{"compound": "Hf2Ni3Si4", "space_group": "Cmce", "method": "r²SCAN", "lattice constant a [Å]": 5.147, "lattice constant b [Å]": 13.57, "lattice constant c [Å]": 6.822, "density [g/cm³]": 8.999, "mean distance to the nearest neighbour [Å]": 2.401, "shortest distance from Ni to its first shell of neighbours [Å]": 2.273}
{"compound": "Sn7ZnO8", "space_group": "Cm, No. 8", "method": "rev-vdW-DF2", "lattice constant a [Å]": 5.222, "lattice constant b [Å]": 4.487, "lattice constant c [Å]": 23.44, "density [g/cm³]": 6.223, "mean distance to the nearest neighbour [Å]": 2.138, "β of the conventional cell [°]": 95.60}
{"compound": "KFe2Se2", "space_group": "I4/mmm, No. 139", "system": "at 1.5 GPa", "method": "GGA-PBE", "remark": "doubtful", "lattice constant a [Å]": 3.814, "lattice constant c [Å]": 13.16, "density [g/cm³]": 5.356, "mean distance to the nearest neighbour [Å]": 2.519, "mean distance from the Fe site to its 4 nearest neighbours [Å]": 2.312}
{"compound": "Mo3VS4Se4", "space_group": "P3m1, No. 156", "method": "PBE+D3(BJ)", "lattice constant a [Å]": 3.212, "lattice constant c [Å]": 24.63, "density [g/cm³]": 5.908, "mean distance to the nearest neighbour [Å]": 2.429, "shortest distance from Mo to its first shell of neighbours [Å]": 2.402, "longest distance from Mo to its first shell of neighbours [Å]": 2.524}
{"compound": "TiHf2NbO8", "space_group": "Cmm2, No. 35", "method": "r²SCAN", "lattice constant a [Å]": 6.701, "lattice constant b [Å]": 6.761, "lattice constant c [Å]": 6.276, "density [g/cm³]": 7.308, "mean distance to the nearest neighbour [Å]": 2.016}
{"compound": "CaMg2Bi2", "space_group": "P-3m1", "system": "+0.5% uniaxial strain along [1-100]", "method": "GGA-PBEsol", "lattice constant a [Å]": 4.751, "lattice constant c [Å]": 7.583, "density [g/cm³]": 5.694, "mean distance to the nearest neighbour [Å]": 2.989, "shortest distance from Mg to its first shell of neighbours [Å]": 2.918, "longest distance from Mg to its first shell of neighbours [Å]": 2.972, "measured": "unstrained CaMg2Bi2 (Al2CaSi2 type, P-3m1): a = 4.73, c = 7.68 Å (X-ray diffraction), density 5.8 g/cm³ (direct density measurement)"}
{"compound": "ordered Mg0.5Zn0.5O", "space_group": "Pmm2, No. 25", "method": "GGA-PBEsol", "lattice constant a [Å]": 3.233, "lattice constant b [Å]": 9.659, "lattice constant c [Å]": 4.562, "density [g/cm³]": 4.255, "mean distance to the nearest neighbour [Å]": 1.971, "shortest distance from Zn to another atom [Å]": 1.970}
{"compound": "IrCo", "space_group": "R-3m, No. 166", "system": "-0.5% biaxial strain in the (0001) plane", "method": "GGA-PBEsol", "lattice constant a [Å]": 2.622, "lattice constant c [Å]": 12.45, "density [g/cm³]": 16.89, "mean distance to the nearest neighbour [Å]": 2.568, "shortest distance from Ir to its first shell of neighbours [Å]": 2.568, "longest distance from Ir to its first shell of neighbours [Å]": 2.622}
{"compound": "KNi2Se2", "space_group": "I4/mmm, No. 139", "system": "+2% biaxial strain in the (001) plane", "method": "GGA-PBEsol", "lattice constant a [Å]": 3.950, "lattice constant c [Å]": 12.45, "density [g/cm³]": 5.377, "mean distance to the nearest neighbour [Å]": 2.549, "shortest distance from Ni to its first shell of neighbours [Å]": 2.350, "longest distance from Ni to its first shell of neighbours [Å]": 2.350, "measured": "unstrained KNi2Se2 (tetragonal ThCr2Si2-type, I4/mmm): a = 3.91, c = 13.414 Å (powder, diffraction)"}
{"compound": "Cs2ZrPAs", "space_group": "Immm, No. 71", "method": "GGA-PBE", "lattice constant a [Å]": 5.177, "lattice constant b [Å]": 5.328, "lattice constant c [Å]": 15.06, "density [g/cm³]": 3.701, "mean distance to the nearest neighbour [Å]": 2.985}
{"compound": "SrMg", "space_group": "Pm-3m, No. 221", "method": "GGA-PBE", "lattice constant a [Å]": 4.184, "density [g/cm³]": 2.537, "mean distance to the nearest neighbour [Å]": 3.624, "shortest distance from Sr to its first shell of neighbours [Å]": 3.624, "longest distance from Sr to its first shell of neighbours [Å]": 3.624}
{"compound": "lead zirconate titanate 50/50", "space_group": "Pmm2, No. 25", "method": "GGA-PBE", "lattice constant a [Å]": 4.034, "lattice constant b [Å]": 7.987, "lattice constant c [Å]": 4.451, "density [g/cm³]": 7.520, "mean distance to the nearest neighbour [Å]": 2.044, "shortest distance from Pb to another atom [Å]": 2.488}
{"compound": "Zr5TiN6", "space_group": "Pmmm", "system": "-3% biaxial strain in the (001) plane", "method": "r²SCAN", "lattice constant a [Å]": 3.109, "lattice constant b [Å]": 4.407, "lattice constant c [Å]": 9.833, "density [g/cm³]": 7.248, "mean distance to the nearest neighbour [Å]": 2.201, "shortest distance from Zr to its first shell of neighbours [Å]": 2.203}
{"compound": "cubic indium digermanate", "method": "GGA-PBE", "lattice constant a [Å]": 9.864, "density [g/cm³]": 6.739, "mean distance to the nearest neighbour [Å]": 1.973, "shortest distance from Ge to its first shell of neighbours [Å]": 1.912, "longest distance from Ge to its first shell of neighbours [Å]": 1.912}
{"compound": "Co10BGe6", "space_group": "P-31m", "method": "GGA-PBE", "lattice constant a [Å]": 6.788, "lattice constant c [Å]": 4.964}
{"compound": "KZnCO3F", "space_group": "P-6m2, No. 187", "method": "r²SCAN", "lattice constant a [Å]": 4.976, "lattice constant c [Å]": 4.066, "density [g/cm³]": 3.495, "mean distance to the nearest neighbour [Å]": 1.682}
{"compound": "Ca3Cu2O4Cl2", "space_group": "I4/mmm, No. 139", "system": "+2.4% uniaxial strain along [001]", "method": "r²SCAN", "lattice constant a [Å]": 3.828, "lattice constant c [Å]": 22.05, "density [g/cm³]": 3.928, "mean distance to the nearest neighbour [Å]": 2.234, "shortest distance from Ca to its first shell of neighbours [Å]": 2.463, "longest distance from Ca to its first shell of neighbours [Å]": 2.494, "measured": "unstrained Ca3Cu2O4Cl2 (I4/mmm): a = 3.863 Å (powder)"}
{"compound": "A15 Nb3Pt", "space_group": "Pm-3n, No. 223", "system": "at 2 GPa", "method": "GGA-PBEsol", "lattice constant a [Å]": 5.112, "density [g/cm³]": 11.78, "mean distance to the nearest neighbour [Å]": 2.631, "shortest distance from Pt to its first shell of neighbours [Å]": 2.858, "longest distance from Pt to its first shell of neighbours [Å]": 2.858, "change in volume [%]": -0.874, "measured": "Nb3Pt (Pm-3n) at ambient pressure: a = 5.165 Å (single crystal, 300 K, single-crystal X-ray diffraction), density 11.5 g/cm³"}
{"compound": "KTlCr2F6", "space_group": "Fm-3m, No. 225", "method": "GGA-PBEsol", "lattice constant a [Å]": 8.291, "density [g/cm³]": 5.379, "mean distance to the nearest neighbour [Å]": 2.244, "shortest distance from K to its first shell of neighbours [Å]": 2.931, "longest distance from K to its first shell of neighbours [Å]": 2.931}
{"compound": "trinickel aluminide", "space_group": "Fm-3m, No. 225", "system": "at 3 GPa", "method": "GGA-PBEsol", "lattice constant a [Å]": 5.569, "density [g/cm³]": 7.808, "mean distance to the nearest neighbour [Å]": 2.412, "shortest distance from Al to its first shell of neighbours [Å]": 2.412, "longest distance from Al to its first shell of neighbours [Å]": 2.412, "change in volume [%]": -1.446, "measured": "Ni3Al (Pm-3m) at ambient pressure: density 7.5 g/cm³"}
{"compound": "Ti4HgPbC2", "space_group": "P-6m2, No. 187", "method": "GGA-PBEsol", "lattice constant a [Å]": 3.136, "lattice constant c [Å]": 13.88, "density [g/cm³]": 8.757, "mean distance to the nearest neighbour [Å]": 2.334, "shortest distance from Pb to its first shell of neighbours [Å]": 3.004, "longest distance from Pb to its first shell of neighbours [Å]": 3.136}
{"compound": "ordered CsCl0.5Br0.5", "space_group": "P4/mmm, No. 123", "system": "+1.5% biaxial strain in the (001) plane", "method": "GGA-PBEsol", "lattice constant a [Å]": 5.966, "lattice constant c [Å]": 4.130, "density [g/cm³]": 4.306, "mean distance to the nearest neighbour [Å]": 3.628, "shortest distance from Cl to its first shell of neighbours [Å]": 3.628, "longest distance from Cl to its first shell of neighbours [Å]": 3.628}
{"compound": "zinc-blende mercury(II) selenide", "system": "at 0.5 GPa", "method": "GGA-PBEsol", "lattice constant a [Å]": 6.112, "density [g/cm³]": 8.135, "mean distance to the nearest neighbour [Å]": 2.646, "shortest distance from Hg to its first shell of neighbours [Å]": 2.646, "longest distance from Hg to its first shell of neighbours [Å]": 2.646, "change in volume [%]": -0.938, "measured": "HgSe (F-43m) at ambient pressure: a = 6.085 Å, density 8.25 g/cm³ (300 K)"}
{"compound": "ferroelectric lithium metaniobate", "method": "GGA-PBEsol", "lattice constant a [Å]": 5.133, "lattice constant c [Å]": 13.81, "density [g/cm³]": 4.673, "mean distance to the nearest neighbour [Å]": 1.917, "shortest distance from Nb to its first shell of neighbours [Å]": 1.884, "longest distance from Nb to its first shell of neighbours [Å]": 2.111, "measured": "a = 5.148 Å (single crystal), density 4.64 g/cm³ (trigonal 3m, single crystal)"}
{"compound": "potassium tetrafluoropalladate(II)", "space_group": "I4/mmm, No. 139", "system": "-2% biaxial strain in the (001) plane", "method": "GGA-PBE", "lattice constant a [Å]": 4.299, "lattice constant c [Å]": 13.26, "density [g/cm³]": 3.531, "mean distance to the nearest neighbour [Å]": 2.278, "shortest distance from K to its first shell of neighbours [Å]": 2.608, "longest distance from K to its first shell of neighbours [Å]": 3.051}
{"compound": "GeBiSbTe4", "space_group": "I-4m2, No. 119", "method": "GGA-PBEsol", "lattice constant a [Å]": 6.077, "lattice constant c [Å]": 12.04, "density [g/cm³]": 6.826, "mean distance to the nearest neighbour [Å]": 2.984}
{"compound": "NaLiTa2O6", "space_group": "R32, No. 155", "system": "+1.5% uniaxial strain along [1-100]", "method": "GGA-PBE", "lattice constant a [Å]": 5.458, "lattice constant c [Å]": 13.69, "density [g/cm³]": 6.937, "mean distance to the nearest neighbour [Å]": 2.038, "shortest distance from O to its first shell of neighbours [Å]": 1.981, "longest distance from O to its first shell of neighbours [Å]": 2.187}
{"compound": "ordered Zr0.75Hf0.25O2", "space_group": "P4/mmm, No. 123", "system": "at 1.5 GPa", "method": "r²SCAN", "lattice constant a [Å]": 3.586, "lattice constant c [Å]": 10.14, "density [g/cm³]": 7.384, "mean distance to the nearest neighbour [Å]": 2.195, "shortest distance from Hf to its first shell of neighbours [Å]": 2.190, "longest distance from Hf to its first shell of neighbours [Å]": 2.190}
{"compound": "K2TaSbO6", "space_group": "P4/mmm", "system": "at 4 GPa", "method": "GGA-PBEsol", "lattice constant a [Å]": 3.961, "lattice constant c [Å]": 7.886, "density [g/cm³]": 6.402, "mean distance to the nearest neighbour [Å]": 2.139, "mean distance from the Sb site to its 6 nearest neighbours [Å]": 1.977}
{"compound": "ordered Ga0.25Al0.75", "space_group": "C2/m, No. 12", "method": "GGA-PBE", "lattice constant a [Å]": 9.627, "lattice constant b [Å]": 2.936, "lattice constant c [Å]": 4.906, "density [g/cm³]": 3.678, "mean distance to the nearest neighbour [Å]": 2.854, "β of the conventional cell [°]": 101.2}
{"compound": "Pb6OS5", "space_group": "C2/m, No. 12", "method": "GGA-PBE", "lattice constant a [Å]": 21.57, "lattice constant b [Å]": 4.173, "lattice constant c [Å]": 7.166, "density [g/cm³]": 7.743, "mean distance to the nearest neighbour [Å]": 2.838, "β of the conventional cell [°]": 109.3}
{"compound": "NaLiTa2O4", "space_group": "P-3m1, No. 164", "method": "GGA-PBE", "lattice constant a [Å]": 2.941, "lattice constant c [Å]": 11.16, "density [g/cm³]": 9.052, "mean distance to the nearest neighbour [Å]": 2.174, "shortest distance from Ta to its first shell of neighbours [Å]": 2.157, "longest distance from Ta to its first shell of neighbours [Å]": 2.161}